Crystal; Space group; System; experiment; Functional; Volume [Å³ per atom]
rhombohedral SnSiGe₂; R3m, No. 160; +1% biaxial strain in the (10-10) plane; -; GFN1-xTB (tight binding); 25.6
Fe2RhCo; Cmcm; -1.5% biaxial strain in the (001) plane; -; PET-OMat-S (machine-learned potential); 12.4
hexagonal zinc sulfide; -; -; volume = 19.81 Å³/atom (diffraction); PBE+D3; 19.5
GaAl3N4; Cm; Cm order with 42% unlike pairs; -; DFT (PBEsol); 10.7